DFT results

MACE-MPA-0 (machine-learned potential) predicts that Cd5ZnP2BiAs (Amm2) (+3% biaxial strain in the (001) plane, other dimensions held) has a strain-induced change in total energy of 9.276 meV atom⁻¹ and a direction-averaged in-plane stress σip (positive for tension) of 1.694 GPa.

DFT-PBEsol predicts that FeCoB2 (P2_1/m) (+4.5% uniaxial strain along [001], other dimensions held) has a magnetization M of 0.29 Bohr magnetons per atom.

GW (G₀W₀@PBE) predicts that SnSiC2 (P63mc) (on the lattice of PbSiC2) has a calculated electronic band gap of 2.09 eV.

DFT-PBEsol gives WReS2Se2 (P-6m2) (remark: doubtful: it includes the strain energy of another functional's geometry) a formation energy per atom of -0.46 eV atom⁻¹.

DFT-PBE predicts that ScInGa2O6 (P-3m1) (+3% shear strain between [0001] and [1-100]) has a harmonic mean of the directional hole effective masses of 2.005 m0, a strain-induced change in total energy of 3.096 meV atom⁻¹ and a shearing stress of 2.818 GPa.

r²SCAN+D3(BJ) gives GeHg2SnO5 (P3m1) a mass per unit volume of 8.543 g/cc, an average distance from each atom to its closest neighbor of 2.144 Å, an a-axis length of 3.055 Å, a lattice parameter c of 16.17 Å and an avg. NN distance at the Ge site (6 neighbors) of 1.979 Å.

When TlGaSe2 (C2/c) is measured, the density is 6.4 g/cm³. DFT-PBE gives TlGaSe2 (I222) an a-axis length of 6.800 Å, a unit-cell parameter b of 7.914 Å, a lattice parameter c of 8.197 Å, a mass per unit volume of 6.505 g/cc and an average distance from each atom to its closest neighbor of 2.716 Å.

DFT-HSE06 predicts that NaLi2CuTiSe4 (P-42m) (-2% biaxial strain in the (001) plane) has a calculated electronic band gap of 2.62 eV.

Experiment gives unstrained NiFe (alloy, Fm-3m) an ordered moment of 2.6 μB (for Fe, neutron diffuse scattering). DFT-PBE gives NiFe (R-3m) (+0.5% uniaxial strain along [0001]) a density of electronic states g(E) within roughly 0.2 eV on either side of the Fermi level of 0.824 states/eV per atom, a Fermi-surface average of vF of 3.766 10⁵ m/s, an electron spin polarization in an energy window around EF of -58.64 % and a largest single-site spin moment (m_max) of 2.568 Bohr magnetons.

DFT-PBEsol gives InAl3O6 (R3) an εs of 11.7.

DFT-r2SCAN gives Ti2NiAl3 (Pmm2) a density of electronic states g(E) within roughly 0.4 eV on either side of the Fermi level of 0.709 states/eV per atom.

revPBE gives AlW2 (Fmmm) a density of electronic states g(E) within roughly 0.2 eV on either side of the Fermi level of 0.530 states/eV per atom and a Fermi-surface average of vF of 5.623 10⁵ m/s.

DFT-PBEsol gives RbRe2O6 (Fd-3m) a density of electronic states g(E) within roughly 0.4 eV on either side of the Fermi level of 0.605 states/eV per atom and an electron spin polarization in an energy window around EF of 2.06 %.

mBJ predicts that Mg2CdZn3S6 (P3m1) has a calculated minimum vertical band gap of 3.343 eV.

PBE+D3(BJ) predicts that Al4Se3S (P3m1) (+1.5% biaxial strain in the (0001) plane) has a volume of 24.2 Å³/atom.

PET-OMat-S (machine-learned potential) gives Al2RuFeO6 (R3) (+0.75% biaxial strain in the (0001) plane) a volume of 10.0 Å³/atom.

DFT-r2SCAN gives SrZn2Ge2 (I4/mmm) (+1% biaxial strain in the (001) plane) a volume of 20.5 Å³/atom.

MACE-MPA-0 (machine-learned potential) predicts that L11 NiCu has a volume of 11.4 Å³/atom.

TPSS predicts that Cs2PbO3 (Cmc2_1) (at 4 GPa) has a volume of 21.3 Å³/atom.

MACE-MPA-0 (machine-learned potential) gives Mg4ZnSe5 (C2/m) a compression modulus of 63 GPa.

DFT-r2SCAN gives WVO4 (Cmmm) a magnetization M of 0.36 Bohr magnetons per atom.

DFT-PBE predicts that bismuth disulfide (C2/m) (+1.6% uniaxial strain along [100], other dimensions held) (remark: doubtful) has an average electron effective mass of 0.37 m0.

DFT-PBE predicts that KScTi2O6 (Pmm2) has a harmonic mean of the directional hole effective masses of 2.271 m0.

DFT-PBEsol predicts that rutile TiO2 (P42/mnm) (+3% shear strain between [001] and [100]) (remark: doubtful) has a lowest optical phonon frequency at Γ (imaginary shown as negative) of 31.50 cm^-1.